Calculated properties

Task: estimate the HSE result for β-InSe.
Answer: theoretical band gap 1.11 eV
In the lab, it shows a band gap of 1.34 eV (12 K, photoluminescence).

Task: estimate the DD-r2SCANH with spin-orbit coupling result for orthorhombic Lu2ZrO5 [Cmcm, orthorhombic].
Answer: theoretical band gap 6.92 eV

Q: What does r²SCAN give for cubic TiMnFe4 [F-43m, cubic]?
A: The theoretical band gap is 0.00 eV.

Task: estimate the GW (G0W0@r2SCAN) result for monoclinic K2Si2S5 [C2/c, monoclinic].
Answer: theoretical band gap 5.43 eV